Calculated properties

compound; space group; system; functional; remark; result; expt.
V; Im-3m, no. 229; -; PBEsol; -; lattice constant a 2.9587 Å; a = 3.03 Å (bcc)
layered hexagonal (held flat) GaN with Li on 2.08% of the cation sites and Zr on 4.17% of the cation sites; -; stress-free, one quasi-random Ga45Zr2LiN48 cell; r2SCAN+rVV10; not checked against measurements; "lattice constant a 3.320 Å; lattice constant c 4.706 Å"; -
wurtzite GaN with Mg on 8.33% of the cation sites and Ti on 8.33% of the cation sites; -; stress-free, one quasi-random Ga40Mg4Ti4N48 cell; HSE06; not checked against measurements; "lattice constant a 3.211 Å; lattice constant c 5.177 Å"; -
Hf0.5Zr0.5O2:La (Pca2₁, 6.25% cation-site substitution, 1.56% of O sites vacant for charge balance); -; (001) film, εxx = εyy = +1%, single SQS cell (Hf15Zr15La2O63); r2SCAN+rVV10; not checked against measurements; "lattice constant a 5.334 Å; lattice constant b 5.117 Å; lattice constant c 5.078 Å"; -
bulk fcc Ag; -; stress-free; r2SCAN+rVV10; not checked against measurements; lattice constant a 4.084 Å; -
PdSiTi; Pnma, no. 62; c > a > b; r2SCAN; -; "lattice constant a 6.335 Å; lattice constant b 3.767 Å; lattice constant c 7.388 Å"; a = 6.324, b = 3.779, c = 7.394 Å (quoted from experiment, on the paper's own axes)
random bcc W0.5V0.5 alloy; -; -; r2SCAN; -; "lattice constant a 3.078 Å; mean V-V bond length 2.655 Å; mean V-W bond length 2.659 Å; mean W-W bond length 2.691 Å"; -
wurtzite GaN doped with 41.7% Sc on the cation sites; -; fully relaxed, single Ga28Sc20N48 SQS; PBEsol; -; "lattice constant a 3.331 Å; lattice constant c 5.180 Å"; -